First-principles data

ordered In₀.₇₅Al₀.₂₅As [P-43m, No. 215] was studied in r2SCAN+rVV10, where its average volume per atom equals 26.6 Å^3/atom.
KHg₂NpBr₈ [P-1, No. 2] was studied in r2SCAN+rVV10, where its average volume per atom equals 34.3 Å^3/atom.
Y₆C₂O [C2/m, No. 12] was studied in r2SCAN+rVV10, where its average volume per atom equals 21.8 Å^3/atom.
A chemically disordered alloy of Hf₀.₁₁₁Zr₀.₈₈₉Se₂ [P-3m1, No. 164] was studied in r2SCAN+rVV10, where its average volume per atom equals 25.6 Å^3/atom.
Ca₃Al₂P₄ [C2/c, No. 15] was studied in r2SCAN, where its average volume per atom equals 22.3 Å^3/atom.
Ba5Nb4O15 [P-3m1] was studied in r2SCAN, where its average volume per atom equals 14.4 Å^3/atom. Experiment gives it a volume of 14.28 Å³/atom (298 K, diffraction).
A chemically disordered alloy of (Gd₀.₆₂₅Y₀.₃₇₅)₂WO₆ [P2₁2₁2₁, No. 19] was studied in r2SCAN, where its average volume per atom equals 13.3 Å^3/atom.
Sb₃AsS₆ [Pmc2₁, No. 26] was studied in r2SCAN+rVV10, where its average volume per atom equals 24.0 Å^3/atom.